formula & symmetry & case & functional & remark & result & lab value \\
\hline
VNbS4 & Cmmm & - & PET-OMat-S (machine-learned potential) & - & heat of formation -0.80 eV atom⁻¹ & - \\
Sn$_2$W & P6$_2$22 & - & CHGNet 0.3.0 (machine-learned potential) & - & volume per atom 20.4 Å³/atom & - \\
LiFeI4 & C2/m & sheet, 1 layer & vdW-DF2 & - & WF 6.00 eV & - \\
Mg$_3$S$_2$Se & P3m1 & P at the S position (site 2 of 2), 1 out of 8 & r²SCAN & - & net spin magnetization integrated over the cell 0.997 Bohr magnetons; maximum local spin moment 0.320 Bohr magnetons & - \\
Hf$_2$S$_6$Zr & R$\bar{3}$ & neutral Zr on the Hf site, 36-atom supercell & PBE+D3(BJ) & - & mean outward relaxation of the nearest neighbours around the defect 0.019 Å; largest atomic shift in the host crystal 0.021 Å & - \\
FeB-type HfSi & Pnma & (010) face, slab thickness = 3.8 Å & PBE & - & mean distance to the closest neighbouring atom 2.585 Å; vertical distance between the film's topmost and bottommost nuclei 2.173 Å; smallest interatomic separation 2.458 Å & - \\
Ta3Nb2VC3 & P3m1 & Hf substituting for Nb (site 1 of 2), 1 in 8 & PBEsol & - & DOS within ~0.4 eV of E$_F$ 0.448 states/eV per atom & - \\
Cd$_4$HgSSe$_5$Zn & P1 & - & PBE & - & effective mass of electrons 0.05 m₀ & - \\
Cu$_5$Ni$_2$ & C2/m & (100) face, slab thickness = 8.2 Å & r²SCAN & - & DOS within ~0.2 eV of E$_F$ 0.628 states/eV per atom & - \\
ClPSi & P1 & - & PBE+D3(BJ) & - & cell parameter a 5.406 Å; length of lattice vector b 5.412 Å; c 6.174 Å & - \\
CdP$_2$Sn & R3m & - & r²SCAN & doubtful: the average over energy may be far from the value at the Fermi level itself, and can even change the other way & DOS within ~0.4 eV of E$_F$ 0.113 states/eV per atom & - \\
CdHgS2 & R3m & (11-20) surface, 4.2 Å film & PBE & - & ionization energy 5.80 eV & - \\
C$_3$Ge & Imm2 & (100) face, slab thickness = 5.7 Å & PBEsol & - & E$_{surf}$ 0.74 J/m^2 & - \\
ordered SnSe$_{0.5}$S$_{0.5}$Te & - & 2D sheet & PBEsol & - & theoretical bandgap 0.00 eV & - \\
CdI2-type MgBr2 & P-3m1 & S substituting for Br, under -0.5% of biaxial strain in the (0001) plane, 1 in 18 & LDA & - & theoretical largest eigenvalue gap in the neighborhood of the Fermi level 3.493 eV; theoretical highest occupied to lowest unoccupied eigenvalue gap 0.360 eV & undoped MgBr2 (P-3m1): band gap = 8.2 eV \\
CaGeHgSb$_2$ & P$\bar{6}$m2 & Na at the Ca position, 1 out of 6 & TPSS & doubtful: it includes the strain energy of another functional's geometry & substitutional energy 1.08 eV & - \\
PdPtSi & Amm2 & - & r2SCAN+rVV10 & - & DOS within ~0.4 eV of E$_F$ 0.190 states/eV per atom & - \\
ordered In$_{0.5}$Al$_{0.5}$N & P3m1 & at a (0001) biaxial strain of +1.6%, indices referred to the ordered structure's axes & AM05 & - & theoretical largest eigenvalue gap in the neighborhood of the Fermi level 1.113 eV; theoretical highest occupied to lowest unoccupied eigenvalue gap 1.113 eV & In0.5Al0.5N (alloy, wurtzite, P63mc): optical gap = 2.56 eV (film, sputtered on sapphire, degenerate n-type 10^20-10^21 cm-3, Burstein-Moss shifted) \\
TaSiC2 & P3m1 & V substituting for Ta (site 2 of 2), 25% V & PBE & - & DOS within ~0.4 eV of E$_F$ 0.285 states/eV per atom & - \\
ordered Ta$_{1.5}$Nb$_{0.5}$C & P2/m & B at the C position (site 2 of 4), 6.25% B doping & r²SCAN & - & cell parameter a 5.407 Å; length of lattice vector b 3.121 Å; c 9.923 Å; average bond length at the dopant site (6 nearest neighbors) 2.221 Å; volume change per atom 0.364 % & - \\
anatase HfO2 & I41/amd & (100) surface, 7.9 Å film & PBEsol & - & ionization energy 6.77 eV & - \\
AlGa$_6$O$_{12}$Sc & P1 & - & PBE & doubtful: the cell and its end members may not have kept one structure & ΔH$_{mix}$ relative to ScGa$_3$O$_6$ (Cm) and AlGa$_3$O$_6$ (Cm) 0.511 meV atom⁻¹ & - \\
O$_7$Sc$_2$SiTi & Cm & - & rigid-ion Morse (force field) & - & volume per atom 12.5 Å³/atom & - \\
LaMnSi2 & Cmcm & - & r2SCAN+rVV10 & - & DOS within ~0.2 eV of E$_F$ 0.308 states/eV per atom; spin polarization near the Fermi level -3.16 %; maximum local spin moment 2.238 Bohr magnetons & ordered moment = 2.07 μB (for Mn, 2 K, neutron powder diffraction) \\
ordered Mo$_{0.5}$W$_{0.5}$O$_3$ & P4mm & vanadium at the W position, 1 out of 4 & PBEsol & - & cell parameter a 5.273 Å; c 3.986 Å; average bond length at the dopant site (5 nearest neighbors) 1.821 Å; volume change per atom -0.612 % & - \\
sulvanite-type Cu$_3$S$_4$Ta & P$\bar{4}$3m & Co at the Cu position, 1 out of 12 & AM05 & - & theoretical largest eigenvalue gap in the neighborhood of the Fermi level 1.107 eV; theoretical highest occupied to lowest unoccupied eigenvalue gap 0.210 eV & undoped Cu3S4Ta (P-43m): band gap = 2.83 eV (powder, optical spectroscopy) \\
B8P3N5 & Cm & - & GFN1-xTB (tight binding) & - & volume per atom 8.1 Å³/atom & - \\
orthorhombic tridymite (SiO2) & C2221 & (110) surface, 13.2 Å film & PBEsol & - & ionization energy 6.56 eV & SiO2 (amorphous): ionisation energy = 9.4 eV \\
C$_{10}$InSi$_9$ & Pm & near configuration & PBE & doubtful & energy of the pair relative to the two isolated defects -0.460 eV & - \\
Fe$_3$Ni$_2$ & C2/m & - & PBE & - & net spin moment 1.78 Bohr magnetons per atom & Fe0.6Ni0.4 (alloy, Fm-3m): saturation moment per atom = 1.78 μB (magnetisation) \\
ordered In$_{0.5}$Al$_{0.5}$Sb$_{0.5}$As$_{0.5}$ & P3m1 & Zn at the In position (next to 3 As and 1 Sb), 1 out of 9 & r²SCAN & - & cell parameter a 4.269 Å; c 21.50 Å; average bond length at the dopant site (4 nearest neighbors) 2.518 Å; volume change per atom -2.165 % & - \\
ordered Ge$_{0.75}$Si$_{0.25}$ & P3m1 & neutral native Ge interstitial, supercell size: 32 atoms, chemical potential limit: Ge-rich & PET-MAD-S 1.6 (machine-learned potential) & doubtful: the cell, or its vacuum, may be too small for this result & E$_{form}$ 3.82 eV & - \\